{"formula": "Co2B", "sg": "I4/mcm", "xc": "HSE06", "density of states within about 0.4 eV of the Fermi level [states/eV per atom]": 0.237, "spin polarisation near the Fermi level [%]": -23.66, "largest spin moment on one atom [μB]": 1.673, "experiment": "ordered moment = 0.8 μB (tetragonal CuAl2-type, for Co)"}
{"formula": "Sn3Si8C3", "sg": "Cm", "xc": "LDA", "density of states within about 0.4 eV of the Fermi level [states/eV per atom]": 0.188}
{"formula": "Nb5Ir7", "sg": "Pmm2", "case": "point defect Ta_Nb (site 2 of 3), 20% Ta doping", "xc": "LAK", "density of states within about 0.4 eV of the Fermi level [states/eV per atom]": 0.728}
{"formula": "cubic NbC", "case": "point defect Na_Nb, sublattice concentration 1/16", "xc": "LDA", "density of states within about 0.4 eV of the Fermi level [states/eV per atom]": 0.361}
{"formula": "Pt4GaSi", "sg": "P4/mmm", "xc": "vdW-DF-cx", "density of states within about 0.4 eV of the Fermi level [states/eV per atom]": 0.211}
{"formula": "Ca5Mg", "sg": "P-6m2", "xc": "PBEsol", "density of states within about 0.4 eV of the Fermi level [states/eV per atom]": 1.230}
{"formula": "La2Pt3Al4Sn", "sg": "P-4m2", "case": "Ge substituting for Sn, 1 in 4", "xc": "HSE06", "density of states within about 0.4 eV of the Fermi level [states/eV per atom]": 0.477}
{"formula": "Co2HfSi2", "sg": "I4/mmm", "case": "point defect Ga_Si, sublattice concentration 1/10", "xc": "PBEsol", "density of states within about 0.4 eV of the Fermi level [states/eV per atom]": 0.556}
{"formula": "BaAgAl3", "sg": "I4mm", "case": "point defect Ag_Al^{0} (5-fold site), supercell size: 25 atoms", "xc": "HISS", "density of states within about 0.4 eV of the Fermi level [states/eV per atom]": 0.342}
{"formula": "Y3Pt2Ag3", "sg": "P-62m", "xc": "TM", "density of states within about 0.4 eV of the Fermi level [states/eV per atom]": 0.589}
{"formula": "Ta6CN2", "sg": "P-3m1", "case": "point defect C_N^{0}, supercell size: 36 atoms", "xc": "r²SCAN+SOC", "density of states within about 0.4 eV of the Fermi level [states/eV per atom]": 0.367}
{"formula": "MgTi5Ni6", "sg": "C2/m", "xc": "WC", "density of states within about 0.4 eV of the Fermi level [states/eV per atom]": 1.048}
{"formula": "NiSn2", "sg": "Fm-3m", "case": "point defect H_i^{0}, supercell size: 24 atoms", "xc": "HSE06", "density of states within about 0.4 eV of the Fermi level [states/eV per atom]": 0.287}
{"formula": "Hg2PoTe", "sg": "P4/mmm", "xc": "N12", "density of states within about 0.4 eV of the Fermi level [states/eV per atom]": 0.596}
{"formula": "Y6As2P3Bi", "sg": "C2", "xc": "HSE06", "density of states within about 0.4 eV of the Fermi level [states/eV per atom]": 0.080}
{"formula": "TiAu2", "sg": "I4/mmm", "xc": "WC", "density of states within about 0.4 eV of the Fermi level [states/eV per atom]": 0.692, "spin polarisation near the Fermi level [%]": 24.81, "largest spin moment on one atom [μB]": 0.255}
{"formula": "Mg6Ir", "sg": "Cmcm", "xc": "rev-vdW-DF2", "density of states within about 0.4 eV of the Fermi level [states/eV per atom]": 0.430}
{"formula": "Ag4GaSn", "sg": "C2/m", "case": "point defect B_i^{0}, supercell size: 24 atoms", "xc": "HISS", "density of states within about 0.4 eV of the Fermi level [states/eV per atom]": 0.248}
{"formula": "BaAu3Si", "sg": "C2/m", "case": "point defect Si_Au^{0} (8-fold site), supercell size: 30 atoms", "xc": "PBEsol", "density of states within about 0.4 eV of the Fermi level [states/eV per atom]": 0.389}
{"formula": "WRu3Si2", "sg": "P4/mmm", "case": "neutral Ru vacancy (13-fold site), 24-atom cell", "xc": "PBEsol", "density of states within about 0.4 eV of the Fermi level [states/eV per atom]": 0.459}
{"formula": "La2Pt4AlSi3", "sg": "C222", "case": "neutral Al interstitial, 30-atom cell", "xc": "r2SCAN", "density of states within about 0.4 eV of the Fermi level [states/eV per atom]": 0.403}
{"formula": "FeRh4AuGa2", "sg": "P4/mmm", "xc": "HSE06", "density of states within about 0.4 eV of the Fermi level [states/eV per atom]": 0.375, "spin polarisation near the Fermi level [%]": -27.11, "largest spin moment on one atom [μB]": 3.642}
{"formula": "ScRuGa5", "sg": "P4/mmm", "case": "point defect Vac_Sc^{0}, supercell size: 28 atoms", "xc": "HSE06", "density of states within about 0.4 eV of the Fermi level [states/eV per atom]": 0.336}
{"formula": "LiBa5Nb4O15", "sg": "R-3m", "case": "neutral O vacancy (site 2 of 3), 25-atom cell", "xc": "r2SCAN", "density of states within about 0.4 eV of the Fermi level [states/eV per atom]": 0.206}